Simulation summary

DFT-r2SCAN gives GdFeO3-type O₃VY an E_form of -3.31 eV atom⁻¹.
DFT-HSE06 gives rhombohedral AlO₆SbZn₂ (R3, no. 146) an E_form of -1.91 eV atom⁻¹.
DFT-r2SCAN gives orthorhombic LaNNi₂P (Cmcm, no. 63) an E_form of -0.97 eV atom⁻¹.
r2SCAN+SOC predicts that orthorhombic Mo₃TaTi (Fmm2, no. 42) (remark: doubtful: it includes the strain energy of another functional's geometry) has an E_form of -0.07 eV atom⁻¹.
DFT-r2SCAN predicts that monoclinic Ge₂Mo₂Si₈W₃ (C2/m, no. 12) has an E_form of -0.27 eV atom⁻¹.
LAK gives orthorhombic Al₃As₃In₃P₂Sb (Pmm2, no. 25) (remark: doubtful: it includes the strain energy of another functional's geometry) an E_form of -0.45 eV atom⁻¹.
DFT-r2SCAN predicts that Pd2InAl (P4/mmm) has an E_form of -0.74 eV atom⁻¹.
DFT-PBEsol gives monoclinic Co₂Cu₂FePt₄ (Cm, no. 8) an E_form of -0.08 eV atom⁻¹.
rVV10 predicts that a sheet of Hf2VSnSe8 (P2/m) (1 layer) (remark: not the ground state) has an E_form of -0.71 eV atom⁻¹.
DFT (LDA) gives orthorhombic HfRhSi (Pnma, no. 62) (remark: doubtful: it includes the strain energy of another functional's geometry) an E_form of -1.11 eV atom⁻¹.
SevenNet-l3i5 (machine-learned potential) gives La2YIn3Se6 (C2/m) an E_form of -1.32 eV atom⁻¹.
vdW-DF2 gives tetragonal LaNi₄Zn₂ (I4/mmm, no. 139) (remark: doubtful: it includes the strain energy of another functional's geometry) an E_form of -0.22 eV atom⁻¹.
MACE-MPA-0 (machine-learned potential) predicts that rhombohedral NaO₃Ta (R3c, no. 161) has an E_form of -2.81 eV atom⁻¹. In experiments on NaO3Ta (orthorhombic perovskite, Pnma), the formation enthalpy is -1378 kJ/mol (powder, 298 K, oxide melt solution calorimetry with thermochemical cycle).
optPBE-vdW predicts that a two-dimensional structure of monoclinic PdTa₂Te₆ (C2/m, no. 12) (1L nanosheet) (remark: doubtful: it includes the strain energy of another functional's geometry) has an E_form of -0.22 eV atom⁻¹.
PET-OMat-S (machine-learned potential) gives NiCu2Ru6 (Immm) an E_form of 0.14 eV atom⁻¹.
WC predicts that hexagonal CSi₂Ti₆ (P6̄2m, no. 189) (remark: doubtful: it includes the strain energy of another functional's geometry) has an E_form of -0.70 eV atom⁻¹.